DFT results

| Crystal | Symmetry | Case | Method | Remark | Result | experimental value |
|---|---|---|---|---|---|---|
| KCu4S3 | P4/mmm | neutral K vacancy, 32-atom cell | hybrid DFT (HSE06) | - | density of states within about 0.4 eV of the Fermi level 0.412 states/eV per atom | - |
| AuAgBa2As2 | P-6m2 | (11-20) slab, 9.1 Å film | DFT (r2SCAN) | - | electron affinity 2.82 eV | - |
| Cd5Se3Te2 | I-4m2 | (100) slab, 6.6 Å film | DFT-LDA | - | computed smallest direct gap 1.192 eV | CdSe0.6Te0.4 (hexagonal, P63mc): band gap 1.55 eV (film, optical absorption) |
| MgZr5Zn4 | P4/mmm | - | DFT (PBEsol) | without LO-TO splitting | highest zone-center phonon frequency 275 cm⁻¹ | - |
| GaPt5As | P4/mmm | Ge-on-As substitution, 1 in 4 | hybrid DFT (HSE06) | - | substitution energy -0.42 eV | - |
| GaFeV | - | (110)-oriented film, about 10 Å thick | HSE12 | - | density of states within about 0.2 eV of the Fermi level 0.354 states/eV per atom | - |
| MoW4Nb3 | P4mm | (110) slab, 4.5 Å film | HSEsol | - | work function 4.60 eV | - |
| SrCr2As2 | I4/mmm | - | DFT (r2SCAN) | not the ground state | lattice constant a 4.098 Å; lattice constant c 12.46 Å | a = 3.918, c = 13.05 Å |